Computed values

compound & space group & expt. & theory & volume per atom [Å³/atom] \\
\hline
CsGaS2-mC16 & C2/c & volume = 30.83 Å³/atom (diffraction) & PBE+D3(BJ) & 31.4 \\
yttrium gallium aluminum nitride YGaAlN3 & Cm & - & MACE-MPA-0+D3(BJ) (machine-learned potential) & 12.7 \\
PtFeCoNi5 intermetallic & Immm & - & EAM (force field) & 11.1 \\
ordered In0.5Ga0.5Se & R3m & - & PBE+D3(BJ) & 26.6 \\